We ran optB86b-vdW on AuCu3-type TmIn3 and found that its average volume per atom is 23.9 Å³/atom. In experiments on TmIn3 (Pm-3m), the volume is 23.72 Å³/atom (diffraction). When cubic perovskite TlMnCl3 in Pm-3m is calculated with r2SCANh, the lattice parameter a is 5.014 Å. Experimentally, TlMnCl3 (Pm-3m) has a = 5.02 Å (G0, cubic perovskite, 330 K). We ran MS2 on trigonal RbFeMo2O8 in P-3m1 (remark: without LO-TO splitting) and found that its highest-frequency Γ mode without LO–TO splitting is 955 cm-1. When rock-salt MgO (r2SCAN-optimized structure) is calculated with evGW0, the calculated Eg (direct) is 8.43 eV. Experiment gives it a band gap of 7.8 eV (direct). When tetragonal LuNi2B2C in I4/mmm is calculated with r2SCAN, at 300 K with vibrations, the average volume per atom is 10.5 Å³/atom. When rock-salt RbI is calculated with r2SCAN+rVV10, the average volume per atom is 48.7 Å³/atom. Experiment gives it a volume of 49.21 Å³/atom (diffraction). When RuO2 in Pa-3 is calculated with optB88-vdW, the stiffness matrix element C33 is 469 GPa, the stiffness matrix element C44 is 162 GPa and the stiffness matrix element C66 is 162 GPa. Measurements on it find a C44 of 144 GPa (Brillouin scattering). When cubic Li2ZnGe in F-43m is calculated with HSEsol, the calculated Eg (direct) is 1.38 eV. When LiBaB9O15 in R-3c is calculated with vdW-DF2, the calculated Eg (direct) is 5.19 eV. We ran rVV10 on trigonal Mg3Bi2 and found that its bulk modulus B0 is 35 GPa. As measured, it has a bulk modulus of 37 GPa (trigonal CaAl2Si2-type, 300 K, equation of state fit to powder XRD). We ran HSE on orthorhombic Mg10Si3O14(OH)4 in Pnn2 and found that its calculated Eg (direct) is 7.11 eV. We ran BEEF-vdW on C14 HfAl2 and found that its average volume per atom is 17.3 Å³/atom. We ran revTPSS on A15 Ti3Ir and found that its formation energy per atom is -0.55 eV/atom. We ran BLYP on chalcopyrite AgAlSe2 and found that its lattice parameter a is 6.148 Å and its c-axis lattice parameter is 11.300 Å. Experiment gives it a = 5.968 Å. We ran HSE on cubic ZrTe3O8 in Ia-3 (remark: of the electrons alone, at long wavelengths) and found that its refractive index is 1.99 and its Δn is 0.000. When rock-salt AgCl in Fm-3m (on the r2SCAN structure) is calculated with HISS, the calculated band gap is 3.14 eV. Experimentally, AgCl (Fm-3m) has a band gap of 3.0 eV.